crystal; symmetry; system; lab value; method; remark; result
TlBaAsO4; Pnma; -; -; HSEsol; -; volume per atom 17 A^3/atom
MgMnTeO6; P312; -; -; r2SCAN+U; -; theoretical min. direct gap 2.84 eV
FeNbI6; Cm; -; -; r2SCAN+U; -; "crystal density 4.87 g/cm^3; E_hull (compound itself excluded from the hull) 61 meV atom⁻¹"
VCoSe2; P-4m2; -; -; r2SCAN meta-GGA; -; "maximum local magnetic moment 1.76 Bohr magnetons; saturation magnetization 0.00 T; magnitude of the spin polarisation of the Fermi-level density of states 100 %; E(lowest non-FM order) − E(FM) -151 meV per magnetic atom"
BiAuK2Cs2; Pmn21; -; -; r2SCAN+rVV10; -; ΔEf -0.4 eV per atom
LiBO2; Cc; -; LiBO2 (P21/c): optical gap = 7.56 eV (vacuum-UV transmission cutoff); evGW0; -; theoretical VBM–CBM gap 12.1 eV
Mn2Cu2OTe2; I4/mmm; -; -; r2SCAN meta-GGA; -; ΔEf -0.6 eV per atom
Cu2BaO3; Fddd; -; -; r2SCAN meta-GGA; -; total magnetic moment per atom 0.0 μB per atom
Co4KO8; I4/m; -; -; r2SCAN meta-GGA; -; "crystal density 5.31 g/cm^3; cohesive energy of the solid 4.63 eV per atom; density of states at the Fermi level 0.173 per eV per atom"
trigonal BaSi2; -; -; density = 4.26 g/cm³ (high-pressure form, EuGe2 type); r2SCAN meta-GGA; -; "crystal density 4.20 g/cm^3; E_hull (compound itself excluded from the hull) 31 meV atom⁻¹; cohesive energy of the solid 4.22 eV per atom; density of states at the Fermi level 0.28 per eV per atom"
ZnPdEu; Pnma; -; -; r2SCAN meta-GGA; -; total magnetic moment per atom 2.4 μB per atom
o-MnLiO2; -; -; -; r2SCAN+U; -; theoretical min. direct gap 1.96 eV
TcVF6; R-3; -; -; HSE06+D3; -; "theoretical min. direct gap 1.65 eV; crystal density 4.07 g/cm^3"
MnKCl3; Pnma; -; MnKCl3 (tetragonal perovskite): density = 2.67 g/cm³ (flotation in toluene); r2SCAN meta-GGA; -; "crystal density 2.72 g/cm^3; E_hull (compound itself excluded from the hull) -16 meV atom⁻¹; cohesive energy of the solid 3.50 eV per atom"
Ta2Cs3Te6; Cm; -; -; r2SCAN meta-GGA; -; volume per atom 44 A^3/atom
PtHg2K2Cl8; C2/m; -; -; r2SCAN+rVV10; -; theoretical VBM–CBM gap 2.2 eV
CoFeCrGe; I-4m2; -; -; r2SCAN meta-GGA; -; "G 91 GPa; Young modulus 230 GPa"
Bi2Sr2O2Se3; C2/m; -; Bi2Sr2O2Se3 (P21/c): volume = 24.33 Å³/atom (295 K, diffraction); r2SCAN meta-GGA; -; volume per atom 25 A^3/atom
YF3; P63/mmc; -; YF3 (Pnma): volume = 11.96 Å³/atom (diffraction); r2SCAN+rVV10; -; volume per atom 11 A^3/atom
MoSrN2; P4/nmm; -; -; r2SCAN meta-GGA; -; "crystal density 5.82 g/cm^3; cohesive energy of the solid 4.96 eV per atom; density of states at the Fermi level 0.39 per eV per atom"
CrKCs2F6; Fm-3m; -; -; r2SCAN+U; -; exchange splitting of the conduction band minimum 0.84 eV
CsCl-type FeV; -; -; bulk modulus = 176 GPa (ultrasonic pulse-echo); DFT (PBE); -; bulk modulus B 197 GPa
AgLaOS; P4/nmm; -; -; DFT (PBE); -; total magnetic moment per atom 0.0 μB per atom
NiBa2F6; I4/mmm; -; -; r2SCAN meta-GGA; -; volume per atom 15 A^3/atom
vacancy-ordered double perovskite Rb2HfCl6; Fm-3m; -; -; r2SCAN meta-GGA; -; total magnetic moment per atom 0.0 μB per atom
VCrO3; R-3; -; -; r2SCAN+rVV10; -; total magnetic moment per atom 0.0 μB per atom
KCsTeO3; P63; -; -; DFT (PBE); -; ΔEf -1.5 eV per atom
Mg2AlCr3O8; R-3m; -; -; r2SCAN meta-GGA; -; ΔEf -2.8 eV per atom
EuSrLi2P2; P-3m1; -; -; r2SCAN meta-GGA; -; volume per atom 22 A^3/atom
KNiBr3; P63/mmc; compare: mixture; -; LDA against the same mixture; -; energy above the competing phase assemblage in the local-density approximation 23 meV atom⁻¹
Ni3Mn2La; P6/mmm; -; -; r2SCAN meta-GGA; -; volume per atom 16 A^3/atom
GdB5O9; P1; -; -; r2SCAN meta-GGA; the magnetic order is undecided; total magnetic moment per atom 0.5 μB per atom